Calculated properties

| Compound | Space group | Method | Volume [Å³/atom] | experimental value |
|---|---|---|---|---|
| Cs2PbMgBr6 | Fm-3m | r2SCAN+rVV10 | 35.2 | - |
| YRh | Cmcm, no. 63 | r²SCAN | 21.1 | YRh (Pm-3m): volume = 19.77 Å³/atom (diffraction) |
| Sn(SeO3)2 | R3 | r2SCAN+rVV10 | 14.4 | - |
| RbMnICl2 | P21/m, no. 11 | r2SCAN+U+rVV10 | 33.9 | - |
| ScIrSb | Pnma, no. 62 | r²SCAN | 19.4 | - |
| C12H12ClN3O5 | P-1, no. 2 | r2SCAN+rVV10 | 9.8 | - |
| Zn3In2O6 | P21/m, no. 11 | r²SCAN | 12.5 | - |
| La2MnIn8 | P4/mmm, no. 123 | r²SCAN | 26.0 | - |
| CuP4O11 | P-1, no. 2 | r²SCAN | 12.3 | volume = 12.28 Å³/atom (diffraction) |
| LiLa4Mn3O12 | P-1 | r2SCAN+U | 11.6 | - |
| Mn2TeO6 | Pbcm | r2SCAN+U | 10.8 | - |
| SrYZn2 | P4/mmm, no. 123 | r²SCAN | 25.6 | - |
| Ti4MnRh3 | P4/mmm, no. 123 | r²SCAN | 14.2 | - |
| Ba8CuSi16 | Pm | r²SCAN | 28.8 | - |
| LiBaYTe3 | Cmcm, no. 63 | r2SCAN+rVV10 | 32.0 | - |
| Ca5In2Si2 | Cmce | r²SCAN | 28.1 | - |